Within r²SCAN, orthorhombic AlBNP in Pmm2 (-2% biaxial strain in the (010) plane) is found to have a longest Al bond length in the first coordination shell of 1.907 Å and a perpendicular strain ε⊥ along the (010) normal of 1.896 %.
Within HSE, tetragonal RuPdNi2Si8 in P4/mmm is found to have an E_form of -0.38 eV/atom.
Within HSE, BaLaAgS3 in Cmcm (-1.5% uniaxial strain along [001]) is found to have a longest S bond length in the first coordination shell of 3.137 Å and an average transverse strain of 0.350 %.
Within GGA-PBEsol, thortveitite-type YDS (+2% biaxial strain in the (001) plane) is found to have an energy difference ΔE with respect to the unstrained lattice of 6.471 meV atom⁻¹ and a ⟨σ∥⟩ (tension positive) of 3.967 GPa.
Within GGA-PBEsol, Fr2Cu2TiTe4 in C222 is found to have an elastic Debye temperature θD of 165.8 K.
cubic ScZrRuZn in F-43m was studied in sX-LDA, where its theoretical band-gap energy equals 0.00 eV.
Cd4As5P3 in P2 was studied in PET-OMAD-S (machine-learned potential), where its polycrystalline shear wave velocity equals 1.999 km/s and its elastic Debye temperature θD equals 231.6 K.
Within GGA-PBEsol, tetragonal K2GaF5 in P4/mmm is found to have a V/N of 17.0 A^3/atom.
monoclinic Hg6Se4TeS in Cm was studied in r²SCAN, where its VRH shear modulus G equals 13.36 GPa, its E_Hill equals 36.71 GPa, its maximum zone-centre phonon frequency ω_max of the modelled cell equals 239.3 cm^-1, its excess enthalpy over a mechanical mixture of P3m1 Hg3Se2Te and P3m1 Hg3Se2S equals 0.421 meV atom⁻¹, its Poisson's ratio (Hill) equals 0.374 and its polycrystalline P-wave velocity equals 2.919 km/s.
cubic LiNbIrGa in F-43m was studied in LDA, where its theoretical band-gap energy equals 0.30 eV.
monoclinic CrW2 in C2/m (on the lattice of VW2) was studied in GGA-PBEsol, where its density of states within about 0.2 eV of the Fermi energy equals 0.600 states/eV per atom.
rhombohedral AlSnSbTe4 in R3m was studied in HSE (remark: doubtful: it includes the strain energy of another functional's geometry), where its E_form equals -0.26 eV/atom.
Within MACE-MPA-0 (machine-learned potential), rhombohedral Pb4CdSTe4 in R-3m (+3% uniaxial strain along [1-100]) is found to have an energy difference ΔE with respect to the unstrained lattice of 3.243 meV atom⁻¹ and a σ_uniaxial (tensile > 0) of 1.022 GPa.
Within r²SCAN, monoclinic KRb3Tl2I6 in C2 is found to have a mean bond length at the K site for 6-fold coordination of 3.568 Å and a mean bond length at the Rb site for 6-fold coordination of 3.658 Å.
cubic IrAl3 in Pm-3n was studied in GGA-PBEsol, where its electron-phonon coupling constant λ equals 0.180 and its electronic mean free path at T = 300 K equals 22.93 nm.
monoclinic Rb2Li2PtO4 in C2/m was studied in r²SCAN, where its V/N equals 13.0 A^3/atom.
monoclinic SrPbHgO2ICl in Cm was studied in optB88-vdW, where its effective mass of electrons equals 1.11 m_0.
Within r²SCAN, InTaO4 in C2/m is found to have a lowest zone-center optical phonon frequency (negative if imaginary) of 69.04 cm^-1, a Tr(κL)/3 at 300 K of 6.851 W/m-K and a mean phonon thermal conductivity κph at 300 K, excluding phonon-isotope scattering of 6.855 W/m-K.
Within GGA-PBEsol, Hf3MoIr2 in Cmmm is found to have an elastic Debye temperature θD of 301.6 K.
Within r²SCAN, RbTe in Pbam (remark: without LO-TO splitting) is found to have a top zone-centre optical mode of 165 cm^-1.
Within r2SCANh, rhombohedral Mg3Ga2O6 in R3m (-1.6% biaxial strain in the (0001) plane) is found to have a theoretical band-gap energy of 4.33 eV.
rhombohedral YRhH6 in R-3m was studied in PET-OMAD-S (machine-learned potential), where its VRH shear modulus G equals 66.68 GPa, its E_Hill equals 160.2 GPa, its elastic constant C11 equals 229.4 GPa, its elastic constant C12 equals 47.06 GPa, its elastic constant C13 equals 26.54 GPa and its elastic constant C33 equals 161.9 GPa.
orthorhombic BeHgZnS3 in Imm2 (-0.75% biaxial strain in the (100) plane) was studied in GGA-PBEsol, where its energy difference ΔE with respect to the unstrained lattice equals 0.948 meV atom⁻¹ and its ⟨σ∥⟩ (tension positive) equals -1.058 GPa.
Within HSE03, tetragonal HfNbO4 in I-4m2 is found to have a theoretical band-gap energy of 0.00 eV.
Within GGA-PBEsol, FeCo2NiB2 in Fmm2 is found to have a V/N of 8.5 A^3/atom.
Within PET-MAD-S 1.6 (machine-learned potential), trigonal In5AlAs3Bi3 in P3m1 (remark: without LO-TO splitting) is found to have a top zone-centre optical mode of 335 cm^-1.
Within r²SCAN, L10 VIr in P4/mmm (+1% biaxial strain in the (100) plane) is found to have a c lattice constant of 3.676 Å, a mass density of 14.60 g/cc, a mean NN distance of 2.672 Å, a shortest bond length from Ir to its first coordination sphere of 2.672 Å, a longest Ir bond length in the first coordination shell of 2.765 Å and a perpendicular strain ε⊥ along the (100) normal of -0.630 %. Measurements on unstrained VIr (P4/mmm) find a = 2.748, c = 3.651 Å (diffraction).
Within LDA, tetragonal TiNbSe in P4/nmm is found to have a density of states within about 0.4 eV of the Fermi energy of 0.680 states/eV per atom.
Within GGA-PBEsol, rhombohedral InGa3N2As2 in R3m is found to have a lowest zone-center optical phonon frequency (negative if imaginary) of 28.79 cm^-1.
Within GGA-PBEsol, cubic YScRhNi in F-43m is found to have an elastic Debye temperature θD of 296.0 K.
orthorhombic CdZn3S3Se in Pmm2 was studied in HSE, where its theoretical band-gap energy equals 2.59 eV.
HfNi4Ga in Cmmm was studied in GGA-PBEsol, where its polycrystalline P-wave velocity equals 5.486 km/s, its polycrystalline shear wave velocity equals 2.930 km/s and its elastic Debye temperature θD equals 417.3 K.